DFT results

[mTASK] Zn3CdO2SeS (P1): mh* (harmonic average over directions) = 0.602 m_e
[HSE06 hybrid DFT] GaGeSb (P-3m1): cell volume per atom = 27 Å^3/atom
[HSEsol] Hf2Mn3Fe (R-3m), +2% uniaxial strain along [0001] (remark: doubtful): cell volume per atom = 17 Å^3/atom
[DFT (PBEsol)] VRh2Ir (P4/mmm): theoretical bandgap energy = 0.0 eV
[HISS] ScNaSe2 (R3m): theoretical lowest direct bandgap = 3.385 eV
[PET-OMat-S (machine-learned potential)] ordered Hf0.5Ti0.5As0.5P0.5 (P6_3mc): E_form = -1.2 eV per atom
[PET-OMAD-S (machine-learned potential)] Lu2C3N6 (R-3c), -0.8% uniaxial strain along [1-100]: cell volume per atom = 15 Å^3/atom [observed: unstrained Lu2C3N6 (R-3c): volume 15.13 Å³/atom (293 K, diffraction)]
[DFT (PBEsol)] MgY3N (Pm-3m), +3% biaxial strain in the (001) plane: min. optical phonon freq. at Γ (imag. as negative) = 116.7 cm-1
[AM05] CaSn2 (Cmcm): theoretical bandgap energy = 0.0 eV
[r²SCAN+SOC] HfMoN2 (P-6): electronic density of states near the Fermi level (within about 0.4 eV) = 0.194 states/eV per atom
[DD-r²SCANH] MgAu2SiSe4 (Pmn21): theoretical lowest direct bandgap = 2.455 eV
[MACE-MPA-0+D3(BJ) (machine-learned potential)] Cs2SrMg2S4 (C2/m), +1.6% biaxial strain in the (001) plane, other dimensions held: strain energy = 3.014 meV atom⁻¹, avg. in-plane stress (+ = tension) = 1.000 GPa
[B3LYP] magnesium dititanate (Cmcm): theoretical lowest direct bandgap = 4.822 eV [observed: band gap 3.4 eV (pseudobrookite)]
[HSE06 hybrid DFT] Th2NPO (P3m1): theoretical bandgap energy = 2.0 eV
[DD-r²SCANH] MgMoN2 (P6_3/mmc), -1% uniaxial strain along [0001]: theoretical lowest direct bandgap = 2.200 eV
[r2SCAN meta-GGA] SrCdAl4 (Cmmm): cell volume per atom = 23 Å^3/atom